{"formula": "AlCo₄Ga₃", "sg": "R-3m, No. 166", "case": "at 4.5 GPa", "xc": "DFT (r2SCAN)", "near-Fermi-level density of states (DOS, window half-width ≈ 0.2 eV) [states/eV per atom]": 0.546}
{"formula": "H3PO4", "sg": "Cm", "case": "at 2 GPa", "experiment": "H3PO4 (P212121) at ambient pressure: volume = 8.20 Å³/atom (295 K, diffraction)", "xc": "rev-vdW-DF2", "atomic volume [Å³/atom]": 8.4}
{"formula": "cubic Mn₇O₁₂Sr", "case": "-3% biaxial strain in the (001) plane, other dimensions held", "xc": "DFT (r2SCAN)", "maximum local spin moment [μB]": 3.858, "strain energy per atom [meV atom⁻¹]": 31.09, "average of the two in-plane principal stresses (tension taken as positive) [GPa]": -16.84}
{"formula": "Mo₂O₈PbSr", "sg": "I-4, No. 82", "case": "-0.8% uniaxial strain along [001]", "xc": "hybrid DFT (HSE06)", "cell length a [angstrom]": 5.462, "c-axis lattice parameter [angstrom]": 12.01, "mass density [g/cm³]": 5.699, "mean NN distance [angstrom]": 1.904, "minimum first-shell coordination distance d_min of Pb [angstrom]": 2.613, "maximum distance from Pb to its first-shell neighbors [angstrom]": 2.663}
{"formula": "BeCdHgSe₃", "sg": "P3m1, No. 156", "xc": "DFT (r2SCAN)", "conduction-band effective mass [m0]": 0.09}
{"formula": "In₅Ni", "sg": "P4/mmm, No. 123", "xc": "DFT-PBEsol", "atomic volume [Å³/atom]": 22.0}
{"formula": "Ga₃N₂P", "sg": "Cmc2₁, No. 36", "xc": "rVV10", "computed band gap Eg [eV]": 1.74}
{"formula": "SrMg3Ge8O20", "sg": "Pm", "xc": "DFT-PBEsol", "remark": "doubtful", "orientationally averaged effective hole mass (harmonic average) [m0]": 3.148}
{"formula": "MnPt₅Sb", "sg": "P4/mmm, No. 123", "xc": "DFT-PBEsol", "formation enthalpy [eV atom⁻¹]": -0.31}
{"formula": "BaNi₃", "sg": "R-3m, No. 166", "case": "+3% biaxial strain in the (0001) plane, other dimensions held", "xc": "TM", "computed band gap Eg [eV]": 0.00}
{"formula": "AgSbTe2", "sg": "Cmmm", "case": "on the lattice of AuSbTe2", "experiment": "unstrained AgSbTe2 (alloy, Fm-3m): longitudinal speed of sound = 2.758 km/s (97% dense, ultrasonic pulse-echo), transverse speed of sound = 1.629 km/s (97% dense, ultrasonic pulse-echo)", "xc": "DFT (r2SCAN)", "near-Fermi-level density of states (DOS, window half-width ≈ 0.2 eV) [states/eV per atom]": 0.382, "Hill shear modulus [GPa]": 19.98, "Young's modulus (Voigt–Reuss–Hill average) [GPa]": 54.33, "Voigt-Reuss-Hill Poisson ratio ν_VRH": 0.360, "longitudinal sound velocity vl (polycrystalline) [km/s]": 3.501, "polycrystalline transverse sound velocity [km/s]": 1.639}
{"formula": "Ba₂CuFeO₃S", "sg": "P4/nmm, No. 129", "case": "-3.6% biaxial strain in the (100) plane", "xc": "DFT-PBEsol", "near-Fermi-level density of states (DOS, window half-width ≈ 0.4 eV) [states/eV per atom]": 0.338, "spin polarization P close to the Fermi level [%]": -60.88, "maximum local spin moment [μB]": 3.519, "strain energy per atom [meV atom⁻¹]": 21.04, "average of the two in-plane principal stresses (tension taken as positive) [GPa]": -6.131}
{"formula": "HfLi₄S₄", "sg": "I-42m, No. 121", "xc": "WC", "atomic volume [Å³/atom]": 21.6}
{"formula": "MoTiGaC", "sg": "P-3m1", "case": "on the lattice of MoCrGaC", "xc": "vdW-DF3-opt2", "near-Fermi-level density of states (DOS, window half-width ≈ 0.2 eV) [states/eV per atom]": 0.306}
{"formula": "CoHgNi₂", "sg": "P4/mmm, No. 123", "case": "on the lattice of CoNi2Zn", "xc": "PBEsol+DMFT", "largest long-lived d-shell local moment in the paramagnetic state [μB]": 0.988, "maximum short-time (τ = 0) d-shell moment [μB]": 1.624, "quasi-particle mass in units of the bare band mass": 2.299}
{"formula": "Al₃BN₆Sc₂", "sg": "R3, No. 146", "case": "+3% biaxial strain in the (0001) plane, other dimensions held", "xc": "SOGGA", "strain energy per atom [meV atom⁻¹]": 24.76, "average of the two in-plane principal stresses (tension taken as positive) [GPa]": 12.11}